Calculated properties

HfSi2 in #70 was studied in PET-MAD-S 1.6 (machine-learned potential) (remark: without LO-TO splitting), where its highest optical phonon frequency at Γ equals 349 cm^-1.

α-TiNBr (+1.5% (001) biaxial strain) was studied in PET-OMAD-S+D3(BJ) (machine-learned potential), where its E_strained − E_unstrained equals 5.394 meV/atom and its mean in-plane stress (negative in compression) equals 3.369 GPa.

Within DFT-PBEsol, GeBiSbS4 in I-4m2 is found to have an atomic volume of 23.4 Å³ per atom.

CoRu3Ge2Si2 in #6 was studied in SCAN, where its density of states within about 0.2 eV of the Fermi energy equals 0.562 states/eV per atom, its spin polarisation in the vicinity of the Fermi level equals -34.24 % and its largest single-site spin moment (m_max) equals 1.011 μB.

Within HSE06@PBE, a two-dimensional structure of CdI2 is found to have a valence band maximum below the vacuum level of 6.84 eV.

As measured, PbZrO3 (Pbam) has an electronic permittivity of 4.8 and a refractive index of 2.2 (at 589 nm, greatest principal value). PbZrO3 in #99 was studied in DFT-PBEsol, where its wavenumber of the lowest-lying optical phonon at the Brillouin zone centre (negative if imaginary) equals -57.04 cm^-1, its ⟨ε∞⟩ equals 6.200, its static refractive index n(0) averaged over directions equals 2.490 and its double refraction (ne − no) equals -0.073.

ZnZrN2 in #46 (keeping the SnZrN2 lattice) was studied in DFT-PBEsol, where its average nearest-neighbour interatomic distance equals 1.948 Å and its mean distance d_avg of the 3 nearest atoms from the Zn site equals 1.974 Å.

Within DFT-PBE, Ca2NiGe3 in #58 is found to have an atomic volume of 20.6 Å³ per atom.

Within hybrid DFT (HSE06), RuFe in #221 is found to have a largest single-site spin moment (m_max) of 3.513 μB.

CaCu5-type LaNi5 in #191 (under an applied pressure of 4 GPa) was studied in DFT (r2SCAN) (remark: doubtful), where its net magnetization equals 0.27 Bohr magnetons per atom.

Within PET-OMat-S (machine-learned potential), TaNb2TiCo8 in #156 (under uniaxial strain of +0.5% in the [0001] direction) is found to have an E_strained − E_unstrained of 0.287 meV/atom and a σ_uniaxial (tensile > 0) of 1.413 GPa.

Within DFT-PBEsol, ordered PbHf0.5Zr0.5O3 in #107 is found to have a wavenumber of the lowest-lying optical phonon at the Brillouin zone centre (negative if imaginary) of -82.64 cm^-1, a ⟨ε∞⟩ of 6.167, a static refractive index n(0) averaged over directions of 2.483 and a double refraction (ne − no) of -0.075.

Cs2LuAgI6 in Fm-3m (+0.75% shear strain between [110] and [001]) was studied in revPBE+D3(BJ), where its calculated Eg^dir equals 2.264 eV.

Pb6ZnSe7 in #166 (under uniaxial strain of +3.6% in the [0001] direction) was studied in DFT-PBEsol, where its E_strained − E_unstrained equals 5.158 meV/atom and its σ_uniaxial (tensile > 0) equals 1.761 GPa.

As measured, unstrained NiO (rocksalt (cubic), antiferromagnetic, Fm-3m) has an ordered moment of 1.77 μB (for Ni). Within DFT (r2SCAN), NiO in Fm-3m (+1.6% biaxial strain in the (110) plane) (remark: not the ground state) is found to have a largest single-site spin moment (m_max) of 1.696 μB.

Within HSE06@PBE, a sheet of Ge2SeTe is found to have a valence band maximum below the vacuum level of 4.33 eV.

Within DFT-PBEsol, a two-dimensional structure of WSeS (remark: doubtful) is found to have a valence band maximum below the vacuum level of 5.28 eV.

Within DFT-PBE, SrNaIn2 in #225 (under uniaxial strain of -2.4% in the [110] direction) (remark: without LO-TO splitting) is found to have a highest optical phonon frequency at Γ of 149 cm^-1.

ordered In0.5Ga0.5Sb in #156 (-1% (10-10) biaxial strain) was studied in PET-MAD-S 1.6 (machine-learned potential), where its atomic volume equals 31.6 Å³ per atom.

SrLuCuS3 in #63 was studied in DFT-PBE, where its hole effective mass (harmonic mean over directions) equals 0.622 m_e.

Within DFT-PBEsol, HfMn3Fe3Ge6 in #3 is found to have an E_form of -0.34 eV atom⁻¹.

Mo3AlC2 MAX phase (+2.4% (0001) biaxial strain) was studied in DFT (LDA), where its atomic volume equals 12.3 Å³ per atom.

Within DFT-PBE, Na in #194 is found to have a wavenumber of the lowest-lying optical phonon at the Brillouin zone centre (negative if imaginary) of 54.83 cm^-1.

Ti3Ga in #194 (keeping the Ti3Sn lattice) was studied in WC (remark: doubtful), where its density of states within about 0.2 eV of the Fermi energy equals 0.879 states/eV per atom.